formula	space group	case	functional	remark	bulk modulus B0 [GPa]	expt.
Cu4GaTaO8	I-4m2	-	PET-OMat-S (machine-learned potential)	-	71	-
anatase iridium oxide	I4₁/amd, No. 141	-	r2SCAN	-	214	-
OsFeNi6	C2/m	-	MACE-MPA-0 (machine-learned potential)	-	238	-
Ga4SbAs3	P-43m	on the lattice of In4SbAs3	PET-MAD-S 1.6 (machine-learned potential)	-	24	-
TiTaMoCo₉	P4mm, No. 99	-	EAM (force field)	-	174	-
Mg₂SnSiN₄	I4̄, No. 82	-	PET-OMAD-S (machine-learned potential)	-	147	-
fluorite-type PtSn₂	-	-	optB86b-vdW	-	99	-
Hg₃S₂Se	P3m1, No. 156	-	Stillinger-Weber (force field)	-	62	-
double perovskite Cs2AgInBr6	Fm-3m	-	optB88-vdW	-	26	-
TiCrCN	P4/mmm	-	MACE-MPA-0 (machine-learned potential)	not the ground state	204	-
AuFeMn2O6	R3	-	SevenNet-l3i5 (machine-learned potential)	-	150	-
MgHgW₂O₈	P2, No. 3	-	PET-OMat-S (machine-learned potential)	-	116	-
antifluorite magnesium plumbide	-	-	LDA	-	42	bulk modulus 38.6 GPa
W₂Mo₂S₇Se	Pm, No. 6	-	MACE-MPA-0+D3(BJ) (machine-learned potential)	-	66	-
CsSnI2Br	Imma	Imma order	PBEsol	-	19	-
In₃P₂As	I4̄m2, No. 119	-	vdW-DF2	-	42	-
MgCdZn₂S₄	P3m1, No. 156	-	PBE	-	61	-
Ga₄NP₃	R3m, No. 160	-	PET-MAD-S 1.6 (machine-learned potential)	-	94	-
LiPtIn₂	Fm3̄m, No. 225	-	PBEsol	-	99	-
GaAlP2	R3m	-	PBEsol	-	86	-
Re (rhenium)	Fm3̄m, No. 225	-	PBE	-	364	Re (P63/mmc): bulk modulus 370 GPa
ZrMo₃N₄	P6̄m2, No. 187	6% unlike-species pairs, P3m1 ordering	PBEsol	-	338	-
SiNb₂N₃	P3̄m1, No. 164	-	PET-OMat-S (machine-learned potential)	-	280	-
Ba₂As₂O₅	P2₁/c, No. 14	-	SevenNet-l3i5 (machine-learned potential)	-	37	-
KMn₂As₂	I4/mmm, No. 139	-	MACE-MPA-0 (machine-learned potential)	not the ground state	31	-
ordered Sc₀.₅Al₀.₅N	P4/mmm, No. 123	-	PBE	-	213	-
γ-CuBr	F-43m	-	LDA	-	70	bulk modulus 36.6 GPa (powder, high-pressure neutron diffraction)
Mg₆Se₅Te	R3, No. 146	-	PET-OMAD-S (machine-learned potential)	-	42	-
PtNiGeSi	Pm, No. 6	-	PET-OMat-S (machine-learned potential)	-	137	-
Cd3SSeTe	P3m1	-	PBE	-	43	-
Mg3ZnO4	Pm-3m	-	PBEsol	-	166	-
HfPbSi₂O₈	I4̄m2, No. 119	-	MACE-MPA-0 (machine-learned potential)	-	182	-